Simulation summary

Within PBEsol+D3, Li<sub>2</sub>InAlSe<sub>4</sub> (No. 82) is found to have an energy of formation of -0.97 eV per atom.
Sc4Pd3PtZn2 (Cm) was studied in r2SCAN, where its mean distance from Pd to its 10 nearest neighbours equals 2.785 Å and its mean distance from Pt to its 10 nearest neighbours equals 2.778 Å.
Within PBEsol, Ba2TiCuN (P4/mmm) is found to have a density of states within about 0.2 eV of the Fermi level of 0.865 states/eV per atom, a shear modulus (Hill average) of 24.96 GPa, a Young's modulus (Hill average) of 63.95 GPa, an elastic constant C11 of 84.90 GPa, an elastic constant C12 of 10.95 GPa and an elastic constant C13 of 19.10 GPa.
NaMg<sub>3</sub>ZnPAs<sub>2</sub> (No. 25) was studied in PET-OMat-S+D3(BJ) (machine-learned potential) (remark: without LO-TO splitting), where its top optical phonon equals 336 cm⁻¹.
Ca<sub>2</sub>La<sub>2</sub>Ru (No. 123) was studied in r2SCAN, where its lattice constant a equals 5.458 Å, its lattice constant c equals 5.998 Å, its density equals 4.266 g/cm³ and its mean distance to the nearest neighbour equals 3.009 Å.
Within PET-OMat-S+D3(BJ) (machine-learned potential), Bi<sub>2</sub>S<sub>2</sub>Se (No. 166) is found to have a volume of 26.6 Å³ per atom.
Within LDA+U, Mg<sub>2</sub>ZnCdSe<sub>4</sub> (No. 8) (+3% biaxial strain in (010), no Poisson relaxation) is found to have a calculated smallest direct gap of 1.147 eV.
dihafnium silicide (No. 140) ((001) biaxial strain, ε = -1.2%) was studied in LDA, where its density of states within about 0.2 eV of the Fermi level equals 0.444 states/eV per atom, its energy relative to the unstrained cell equals 5.361 meV/atom and its mean in-plane stress, positive in tension equals -4.002 GPa.
Within optB88-vdW, ordered Hf<sub>0.5</sub>Ti<sub>0.5</sub>Al (No. 123) (remark: without LO-TO splitting) is found to have a top optical phonon of 295 cm⁻¹.
Y2ScGaN4 (R3m) was studied in PBEsol on HSE06 bands+SOC, where its electron mobility at 300 K (mean over directions) equals 300.1 cm²/(V s), its electron mobility at 300 K (in the basal plane) equals 305.6 cm²/(V s), its electron mobility at 300 K (along c) equals 289.0 cm²/(V s), its hole mobility at 300 K (mean over directions) equals 139.5 cm²/(V s), its hole mobility at 300 K (in the basal plane) equals 71.58 cm²/(V s) and its hole mobility at 300 K (along c) equals 275.3 cm²/(V s).
chlorargyrite (silver monochloride) (+0.8% [111] uniaxial strain) was studied in r2SCAN, where its volume equals 21.3 Å³ per atom. When unstrained AgCl (Fm-3m) is measured, the volume is 21.33 Å³/atom (diffraction).
K<sub>2</sub>InBiBr<sub>6</sub> (No. 146) was studied in PET-OMat-S (machine-learned potential), where its shear modulus (Hill average) equals 4.79 GPa, its Young's modulus (Hill average) equals 12.82 GPa, its elastic constant C11 equals 21.46 GPa, its elastic constant C12 equals 11.62 GPa, its elastic constant C13 equals 10.62 GPa and its elastic constant C33 equals 14.32 GPa.
NbCoSi (No. 216) was studied in HSE06, where its energy of formation equals -0.55 eV per atom.
Within PBEsol+DMFT, Li<sub>2</sub>AgAuTiS<sub>4</sub> (No. 23) is found to have a largest lasting moment of a d shell in the paramagnet of 0.056 μB and a largest instantaneous moment of a d shell of 1.501 μB.
Within PBEsol, BaSr2CaZn (P4/mmm) is found to have a bulk modulus of 17 GPa.
LaGaSe<sub>2</sub> (No. 166) was studied in WC, where its mean electron mass equals 0.72 electron masses.